Bi$_{5}$SbSe$_{2}$Te$_{7}$ (P3m1, no. 156) (+0.5% (0001) biaxial strain) was studied in HSE06@PBE, where its calculated smallest direct gap equals 0.325 eV.
Within PBEsol, Pb3ZrTi2O9 (P4mm) (+1% biaxial strain in the (001) plane) is found to have an energy relative to the unstrained cell of 1.430 meV/atom and a mean in-plane stress, positive in tension of 1.836 GPa.
orthorhombic tridymite (SiO2) (C2221) (-4.5% uniaxial strain along [010], other dimensions held) was studied in PBE, where its mean electron mass equals 0.55 m_e. In the lab, SiO2 (amorphous) shows an electron mass of 0.5 m_e (film, tunnelling effective mass, thermally grown thin oxide, Fowler-Nordheim tunnelling).
cubic ZnS (uniaxially strained by +2.4% along [111]) was studied in PBEsol, where its lowest optical phonon at the zone centre (negative if imaginary) equals 268.6 cm⁻¹, its mean electronic relative permittivity equals 6.083 and its long-wavelength refractive index (mean over directions) equals 2.466. Experiment gives unstrained ZnS (cubic, F-43m) an electronic permittivity of 5.1 (298 K) and a refractive index of 2.4 (at 632 nm, 298 K).
Within PBE+D3(BJ), BaO (P4/nmm, no. 129) is found to have a mean electron mass of 0.44 m_e. Experimentally, BaO (phase not stated) has an electron mass of 0.86 m_e (500 to 700 K, polaron, Hall mobility).
Within r2SCAN, Ga2NAs (P3m1) is found to have a lattice constant a of 3.601 Å, a lattice constant c of 11.90 Å, a density of 5.675 g/cm³, a mean distance to the nearest neighbour of 2.116 Å, a shortest distance from As to its first shell of neighbours of 2.326 Å and a longest distance from As to its first shell of neighbours of 2.466 Å.
TiO$_{2}$-II (Pbcn, no. 60) was studied in GFN1-xTB (tight binding), where its volume equals 9.2 Å³/atom. In experiments on TiO2 (P42/mnm), the volume is 10.39 Å³/atom (diffraction).
Within PBEsol, Fe$_{2}$CoNi (P$\bar{6}$m2, no. 187) is found to have an energy of formation of 0.07 eV/atom.
Within r2SCAN, InScO3 (Pm-3m) is found to have a calculated band gap of 0.00 eV.
Within PBEsol, VAlSe3 (R32) is found to have a volume of 19.8 Å³/atom.
Ag$_{2}$Tl$_{2}$AsCl (Pmn2$_{1}$, no. 31) (uniaxially strained by +2% along [001]) was studied in PET-MAD-S 1.6 (machine-learned potential), where its energy relative to the unstrained cell equals 0.834 meV/atom and its uniaxial stress, positive in tension equals 0.494 GPa.
Within PBEsol, BaSrTi$_{2}$O$_{6}$ (Pm, no. 6) (+0.8% (100) biaxial strain) is found to have a longest distance from Sr to its first shell of neighbours of 2.827 Å and a strain normal to the (100) plane of -0.841 %.
MgIn3 (Pm-3m) was studied in PBE, where its energy of formation equals -0.05 eV/atom.
Within r²SCAN+rVV10+SOC, SnZnTe$_{2}$ (P$\bar{6}$m2, no. 187) is found to have a hole mass (harmonic mean over directions) of 0.627 m_e.
Within PBEsol, Be12Pt (I4/mmm) is found to have a volume of 8.3 Å³/atom.
antifluorite Li$_{2}$S (Fm$\bar{3}$m, no. 225) was studied in GW (G0W0 from PBE), where its calculated smallest direct gap equals 6.021 eV.
TiTaW6 (Pmmm) (+1.6% biaxial strain in the (001) plane) was studied in r2SCAN, where its longest distance from W to its first shell of neighbours equals 2.794 Å and its strain normal to the (001) plane equals -1.312 %.
CdZnSe$_{2}$ (P$\bar{3}$m1, no. 164) (same cell size and shape as CdZnTe$_{2}$) was studied in rev-vdW-DF2, where its calculated band gap equals 0.91 eV. In the lab, unstrained CdZnSe2 (alloy, F-43m) shows a band gap of 2.1 eV (experimental value quoted from Adachi's 2009 compilation).
Within PBEsol, SnGeSi2N4 (I-4) is found to have an energy of formation of -0.34 eV/atom.
Within PBE+U, Na$_{3}$V$_{5}$O$_{14}$ (P31m, no. 157) is found to have a lattice constant a of 8.767 Å and a lattice constant c of 4.998 Å.
cristobalite-type GeO$_{2}$ (P4$_{1}$2$_{1}$2, no. 92) was studied in PBE, where its volume equals 15.7 Å³/atom. As measured, GeO2 (P42/mnm) has a volume of 9.22 Å³/atom (diffraction).
Within PBEsol, MgZnTe$_{2}$ (P$\bar{4}$m2, no. 115) is found to have a volume of 30.5 Å³/atom.
Within PBE+D3(BJ), NbWMo$_{2}$Se$_{8}$ (P3m1, no. 156) (P = 2 GPa) is found to have a density of states within about 0.4 eV of the Fermi level of 0.216 states/eV per atom.
Within SevenNet-l3i5 (machine-learned potential), LaTaO2Se2 (R-3m) is found to have an energy of formation of -1.71 eV/atom.